| compound | symmetry | case | method | remark | result | expt. |
|---|---|---|---|---|---|---|
| Br4 Cs6 O1 | R-3c, no. 167 | - | MACE-MPA-0 (machine-learned potential) | - | enthalpy of formation -1.71 eV atom⁻¹ | - |
| Ge1 Hf2 Si3 Zr2 | Pm, no. 6 | (001) plane strained biaxially by +2.4%, remaining dimensions unchanged | DFT-PBE | - | electronic DOS in a window of about ±0.2 eV centered on the Fermi energy 0.284 states/eV per atom | - |
| Mo1 O12 Re3 | P4/mmm, no. 123 | - | DFT-PBE | - | enthalpy of formation -1.76 eV atom⁻¹ | - |
| Zn2GaSc3O8 | Cm | - | DFT-PBE | - | mean atomic volume 12.1 Å³/atom | - |
| hcp In | - | - | DFT-PBE | - | electronic DOS in a window of about ±0.4 eV centered on the Fermi energy 0.487 states/eV per atom; total energy with respect to the R-3m structure -0.97 meV per atom | - |
| Cr2 Se4 Zn1 | Fd-3m, no. 227 | under uniaxial strain of -1.6% in the [111] direction | DFT-PBE | - | magnetization M 0.86 μB/atom | unstrained Cr2 Se4 Zn1 (spinel, Fd-3m): saturation moment per atom = 0.82 μB (in a saturating field, 5 K, magnetometry) |
| Na2 Ni1 Sn3 | P63/mmc, no. 194 | - | DFT-PBE | - | a-axis lattice constant 9.408 angstrom; lattice constant c 7.698 angstrom | - |
| C1 O2 | P3121, no. 152 | - | HSE03 | - | calculated smallest valence-to-conduction band gap at the same k-point 8.327 eV | - |
| Se1 Te3 W2 | P-3m1, no. 164 | - | DFT (r2SCAN) | - | harmonic mean of the directional hole effective masses 0.649 m0 | - |
| As1 Nb1 O4 | Pmn21, no. 31 | - | DFT-PBE | - | mean atomic volume 17.1 Å³/atom | - |
| Ag1 Al3 Ni2 | P2/m, no. 10 | - | DFT (LDA) | without LO-TO splitting | highest-frequency Γ mode without LO–TO splitting 361 cm⁻¹ | - |
| gray As | R-3m | -1.2% uniaxial strain along [1-100] | SevenNet-l3i5+D3(BJ) (machine-learned potential) | - | total energy per atom referenced to zero strain 0.688 meV per atom; longitudinal stress in uniaxial tension (+) or compression (−) -0.848 GPa | - |
| S3 Te1 V2 | P3m1, no. 156 | constrained to the Mo2S3Te lattice | HSEsol | - | magnetization M 0.37 μB/atom | - |
| tetragonal Cu2CdGeSe4 | - | (110) in-plane biaxial strain of +1.5% | PET-OMAD-S (machine-learned potential) | - | mean atomic volume 23.0 Å³/atom | - |
| TiSiO4 | Cmmm | +0.8% biaxial strain in the (010) plane | hybrid DFT (HSE06) | - | calculated smallest valence-to-conduction band gap at the same k-point 2.597 eV | - |
| Br1 P1 Pb1 Sr1 | - | freestanding sheet | PBE+D3 | doubtful | valence band maximum below the vacuum level 6.09 eV | - |
| Ba3 Se1 Te2 | P-6m2, no. 187 | - | DFT-PBE | - | elastic modulus C13 18.23 GPa; elastic modulus C33 60.82 GPa; elastic modulus C44 17.01 GPa | - |
| Ag1 Rb5 Se3 | P-62m, no. 189 | - | DFT-PBE | - | elastic modulus C11 22.34 GPa; elastic modulus C12 18.23 GPa; elastic modulus C13 0.53 GPa; elastic modulus C33 20.22 GPa; elastic modulus C44 -3.00 GPa | - |
| Cr2 Cu1 In1 Se6 | R3, no. 146 | - | hybrid DFT (HSE06) | - | maximum local spin moment 3.123 μ_B | - |
| As7 Fe9 Mn3 Zr2 | P-6, no. 174 | - | DFT-PBE | - | mean atomic volume 13.5 Å³/atom | - |
| Ge4 Si3 Sn1 | P-43m, no. 215 | - | PBE+rVV10L | - | mean atomic volume 23.7 Å³/atom | - |
| Br1 Mg2 P1 | R3m, no. 160 | - | vdW-DF-cx | - | lowest zone-center optical phonon frequency (negative if imaginary) 53.04 cm⁻¹ | - |
| Ir1 O2 | P42/mnm, no. 136 | (110) plane strained biaxially by +1.5%, remaining dimensions unchanged | DFT-PBE | - | lowest zone-center optical phonon frequency (negative if imaginary) 166.7 cm⁻¹ | - |
| C1 N2 Ti3 | C2/m, no. 12 | - | r2SCAN+D3(BJ) | - | mean atomic volume 9.6 Å³/atom | - |